DFT results

Crystal	Space group	Case	Method	Volume [Å³ per atom]	lab value
K4HClBr2	P2/m	-	DFT (PBEsol)	30.8	-
HfNb3Ta4Ge4	Amm2	-	HSE06 hybrid DFT	17.4	-
Ta4W5	P-3m1	-	rMS-RPBEl	16.5	-
PdSbAs	Pmn2_1	-	MS1	20.9	-
AuPdSn	Imm2	-	r2SCAN meta-GGA	20.0	-
Ag2AlGaS4	I-4	-	AM05	21.0	-
CdSnSe2	P4/mmm	-	HSEsol	24.1	-
tetragonal SrHfO3	I4/mcm	+2% biaxial strain in the (001) plane	optB88-vdW	14.2	-
BaThF6	Fm-3m	-	HISS	28.2	-
Sc2InN	R-3m	-	r²SCAN+D3(BJ)-ATM	16.9	-
CuAu-ordered InGaP2	P-4m2	-	DFT (PBEsol)	22.6	-
CaAu2AgZn2	P-3m1	-	r2SCAN meta-GGA	19.0	-
MgCd4S3Te2	I-4m2	-	r2SCAN meta-GGA	28.7	-
PtPd	Pmmn	-	DFT (PBEsol)	14.7	-
alpha-SnS	-	external pressure of 4.5 GPa	PET-OMAD-S (machine-learned potential)	21.3	SnS (Pnma) at ambient pressure: volume 24.31 Å³/atom (diffraction)
Mg2AgZn2Hg	C2/m	under biaxial strain of +1.5% in the (001) plane	HSE06 hybrid DFT	19.0	-
AlGa3P2AsSb	Pmm2	-	HSE06 hybrid DFT	23.0	-
CdHgZn2S4	P3m1	-	TM	22.3	-
VRu2Hg	Fm-3m	at 10 GPa	PET-MAD-S 1.6 (machine-learned potential)	14.4	-
InGaAl3N5	R3m	under biaxial strain of -1.5% in the (0001) plane	PET-OMAD-S (machine-learned potential)	11.3	-
zinc-blende HgTe	-	external pressure of 2 GPa	Stillinger-Weber (force field)	32.2	HgTe (F-43m) at ambient pressure: volume 33.50 Å³/atom (diffraction)
Pd3In	Pm-3m	-	SG4	15.6	-
LaSbO4	I4_1/a	-	SG4	14.1	-
rhombohedral Ba2BiSbO6	-	under biaxial strain of -2% in the (0001) plane	PET-OMAD-S (machine-learned potential)	15.4	unstrained Ba2BiSbO6 (R-3): volume 15.66 Å³/atom (diffraction)